compound	space group	functional	calculated band gap [eV]	measured
As3O4F	P1	r2SCAN+rVV10	3.81	-
Cu2MgSiS4	Pmn21	r2SCAN+rVV10	2.23	band gap = 3.2 eV (powder, UV/Vis/NIR diffuse reflectance)
orthorhombic Ba2ZnAs2	No. 72	an optimally tuned hybrid with spin-orbit coupling	1.30	-
cubic MgI2	No. 227	an optimally tuned hybrid with spin-orbit coupling	5.03	-
Li3La3Sb4	I-43d	HSE06 hybrid DFT	0.62	-
monoclinic TlSbO2	No. 15	HSE06 hybrid DFT	1.79	-
rhombohedral LiYSe2	No. 166	HSE06 hybrid DFT	2.32	-
cubic SnTe	No. 221	HSEsol	0.00	SnTe (rock salt): band gap = 0.18 eV (300 K, direct)
orthorhombic Na3La3Sn2Ge	No. 26	r2SCAN meta-GGA	0.00	-
Tl2HgTiSe4	Fddd	r2SCAN+rVV10	1.76	-
orthorhombic Ba2SrSb2	No. 62	r2SCAN+rVV10	0.96	-
tetragonal CsAuF4	No. 140	r2SCAN meta-GGA	3.13	-
tetragonal BaMgSbF	No. 129	HSE06 hybrid DFT	1.75	-
triclinic V3O7	No. 1	r2SCAN meta-GGA	0.55	-
hexagonal MgMn6Sn6	No. 191	r2SCAN meta-GGA	0.00	-
monoclinic CsSiTe3	No. 9	HSE06 hybrid DFT	1.80	-
cubic Hg3S2F2	No. 199	r2SCAN+rVV10	2.41	-
tetragonal Ba3GeO5	No. 140	GW (G₀W₀@r2SCAN)	5.20	-
K3Ta(O2)4	I-42m	HSE06 hybrid DFT	5.51	-
beta-Ga2Se3	-	HSE06 hybrid DFT	1.94	band gap = 2.04 eV (β, 77 K, indirect, electroabsorption)
rhombohedral Sb2Te2Se	No. 166	HSE06 hybrid DFT	0.16	Sb2Te2Se (alloy, R-3m): band gap = 0.42 eV (98 K, FTIR)
trigonal LiCoPdF6	No. 163	DFT (PBE)	0.00	-
tetragonal RbLiS	No. 129	DFT (PBE)	2.75	-
tetragonal BeClF	No. 82	r2SCAN0	8.90	-